How well do first-principles methods describe TiSnO3 (R-3)?

Band gap. Experiment gives 1.82 eV (powder, diffuse reflectance). Calculations give 1.74 eV with DFT (PBE), 1.54 eV with DFT (LDA), 1.54 eV with DFT (r2SCAN), 2.51 eV with hybrid DFT (HSE06), 1.59 eV with PW91 and 1.57 eV with r2SCAN+U.

Lattice constant a. In the lab it is 5.075 Å (powder X-ray diffraction). Calculations give 5.14 Å with DFT (PBE).